{"compound": "rhombohedral PbFe₂TiO₆", "space_group": "R3, #146", "system": "on the lattice of BaFe2TiO6", "method": "HSE", "calculated E_g [eV]": 2.6}
{"compound": "tetragonal YBi₂O₄Cl", "space_group": "P4/mmm, #123", "method": "HSE06@PBE", "calculated E_g [eV]": 2.4, "lab value": "band gap 2.5 eV (powder, diffuse reflectance)"}